Calculated properties

Q: What does DFT-PBEsol give for BaNbNiAs2 (I-4m2, No. 119)?
A: The volume per atom is 21.4 Å³ per atom.

Q: What does PET-OMat-S (machine-learned potential) give for MoGaB4 (Immm, No. 71)?
A: The volume per atom is 9.0 Å³ per atom.

In experiments on InTaO4 (P2/c), the volume is 11.98 Å³/atom (diffraction).
Q: What does DFT-PBEsol give for monoclinic InTaO4?
A: The volume per atom is 12.1 Å³ per atom.

Q: What does DFT-r2SCAN give for Na2NiPd2Se4 (Fmmm, No. 69)?
A: The volume per atom is 22.3 Å³ per atom.

Q: What does PET-MAD-S 1.6+D3(BJ) (machine-learned potential) give for HfTi3Ge2C6 (P3m1)?
A: The volume per atom is 13.1 Å³ per atom.

Task: estimate the PET-MAD-S 1.6 (machine-learned potential) result for W6MoSn (Pm-3).
Answer: volume per atom 16.5 Å³ per atom

Task: estimate the DFT-PBEsol result for Mo2RhNi (I4/mmm, No. 139).
Answer: volume per atom 13.5 Å³ per atom

Task: estimate the DFT-PBEsol result for NaScBi2O6 (R3, No. 146) (-1.5% (0001) biaxial strain).
Answer: volume per atom 13.8 Å³ per atom

Experimentally, TbSF (P4/nmm) has a volume of 16.55 Å³/atom (diffraction).
Q: What does DFT-PBEsol give for TbSF (P4/nmm, No. 129)?
A: The volume per atom is 16.0 Å³ per atom.

Experimentally, BaGe2 (I41/amd) has a volume of 27.76 Å³/atom (diffraction).
Task: estimate the DFT-PBEsol result for BaGe2 (R-3m, No. 166).
Answer: volume per atom 28.6 Å³ per atom

In the lab, Nb3Rh (Pm-3n) shows a volume of 16.73 Å³/atom (diffraction).
Task: estimate the HISS result for Nb3Rh (Fm-3m, No. 225).
Answer: volume per atom 16.4 Å³ per atom

Q: What does PET-OMAD-S (machine-learned potential) give for W4Mo (Fmmm, No. 69)?
A: The volume per atom is 15.6 Å³ per atom.

Q: What does DFT-r2SCAN give for HfSiC2 (Pmc21) (-2.4% biaxial strain in the (001) plane)?
A: The volume per atom is 12.5 Å³ per atom.

As measured, Ca3Al2O6 (Pm-3m) at ambient pressure has a volume of 13.43 Å³/atom (diffraction).
Task: estimate the vdW-DF3-opt2 result for Ca3Al2O6 (I4/mmm, No. 139) (under an applied pressure of 6 GPa).
Answer: volume per atom 11.1 Å³ per atom

Task: estimate the DFT-PBEsol result for CsKPdH2 (I4mm, No. 107).
Answer: volume per atom 23.1 Å³ per atom

Q: What does SOGGA11 give for SrBeSbH (P3m1, No. 156) (uniaxial strain ε = -3% along [0001])?
A: The volume per atom is 19.9 Å³ per atom.

Task: estimate the DFT-HSE06 result for Ta5Cr (P4/mmm, No. 123).
Answer: volume per atom 17.0 Å³ per atom

Q: What does DFT-PBEsol give for Ta3W5 (P4/mmm)?
A: The volume per atom is 16.3 Å³ per atom.

Task: estimate the DFT-PBEsol result for VCrIr3Mn3 (P-6m2).
Answer: volume per atom 12.3 Å³ per atom

When Ag3PS4 (Pmn21) is measured, the volume is 21.32 Å³/atom (diffraction).
Q: What does r2SCAN+D4 give for Ag3PS4 (Pmn21)?
A: The volume per atom is 21.0 Å³ per atom.

Task: estimate the MACE-MPA-0 (machine-learned potential) result for Li2BaSnO4 (I-42m).
Answer: volume per atom 14.5 Å³ per atom

Q: What does DFT-r2SCAN give for Au3Pd2 (Immm, No. 71)?
A: The volume per atom is 16.4 Å³ per atom.

Task: estimate the DFT-PBEsol result for Cd6MgS7 (R3m).
Answer: volume per atom 24.4 Å³ per atom

Q: What does PET-OMat-S (machine-learned potential) give for FeAg2Cu (P4/mmm, No. 123)?
A: The volume per atom is 14.9 Å³ per atom.

Q: What does optPBE-vdW give for IrSF (P3m1, No. 156) (under an applied pressure of 2 GPa)?
A: The volume per atom is 15.5 Å³ per atom.

Q: What does DFT (LDA) give for Mg3SSe2 (Immm)?
A: The volume per atom is 19.2 Å³ per atom.

Q: What does DFT-r2SCAN give for MgGaAlSeS2Te (P1, No. 1)?
A: The volume per atom is 25.6 Å³ per atom.

Task: estimate the DFT-HSE06 result for YSc2AlN4 (R-3m, No. 166) (+0.8% (10-10) biaxial strain).
Answer: volume per atom 11.4 Å³ per atom

Q: What does DFT-PBEsol give for Cu5Ni (P4/mmm, No. 123)?
A: The volume per atom is 11.1 Å³ per atom.

Measurements on KLaTe2 (R-3m) find a volume of 38.36 Å³/atom (diffraction).
Task: estimate the r2SCAN+D4 result for KLaTe2 (R-3m, No. 166).
Answer: volume per atom 38.8 Å³ per atom

Task: estimate the MS-PBEl result for InAlP2 (I-42d) (-1.5% biaxial strain in the (001) plane).
Answer: volume per atom 22.9 Å³ per atom

Q: What does EAM (force field) give for TaNi5 (P-62m, No. 189) (uniaxial strain ε = -1.5% along [0001])?
A: The volume per atom is 11.5 Å³ per atom.